Within PBE+D3(BJ), Mo2SeTe3 (P3m1) (-0.75% biaxial strain in the (0001) plane) is found to have an effective mass of electrons of 0.45 mₑ.
Within PBE, a free-standing 2D crystal of Bi2Se2Te (isotropic in-plane strain of +1.5%) is found to have an average nearest-neighbor distance of 2.982 angstrom, an out-of-plane distance between the outermost atoms of 7.191 angstrom, a minimum distance from Te to its nearest neighbors of 3.278 angstrom and a maximum first-shell bond length around tellurium of 3.278 angstrom.
wurtzite gallium(III) nitride (+2.4% (0001) biaxial strain) was studied in PBE, where its lowest optical phonon frequency at Γ (imaginary shown as negative) equals 137.3 cm-1.
MoSnS4 (P-6m2) was studied in optB88-vdW (remark: doubtful: the gap is so narrow that the bands may be crossed or inverted), where its calculated band-gap energy equals 0.02 eV.
dhcp aluminium (+3% (0001) biaxial strain) was studied in PET-OMat-S (machine-learned potential) (remark: without LO-TO splitting), where its highest-frequency Γ mode without LO–TO splitting equals 309 cm-1.
Within r²SCAN, silver(I) orthoborate (Ag3BO3) (R32) is found to have an average volume per atom of 13.3 Å^3/atom. Experiment gives it a volume of 13.59 Å³/atom (diffraction).
Within MS2, ordered Sn0.5Ge0.5Se2 (P-3m1) (remark: doubtful: it includes the strain energy of another functional's geometry) is found to have an E_f of -0.26 eV/atom.
Na2MnP2O8 (P4bm) was studied in PBE+U, where its E_f equals -2.35 eV/atom.
ZrNbC2 (R-3m) (lattice parameters set to TiNbC2 values) was studied in PBEsol, where its density of states within about 0.2 eV of the Fermi energy equals 0.281 states/eV per atom and its Fermi velocity averaged over the Fermi surface equals 6.760 10⁵ m/s.
ordered In0.5Ga0.5P0.625As0.375 (Cm) (ordered Cm structure with 50% unlike-atom pairs) was studied in PET-MAD-S 1.6 (machine-learned potential), where its E_f equals -0.40 eV/atom.
Within PBE+D3(BJ), Ga2SeS (P63mc) is found to have a polycrystalline shear modulus in the Voigt-Reuss-Hill approximation of 20.23 GPa, a VRH-averaged elastic modulus E of 50.19 GPa, an elastic stiffness c11 of 99.91 GPa, an elastic stiffness c12 of 25.00 GPa and an elastic stiffness c13 of 9.53 GPa.
Mo5S4Se6 (P-3m1) was studied in rev-vdW-DF2, where its density of states within about 0.4 eV of the Fermi energy equals 0.437 states/eV per atom.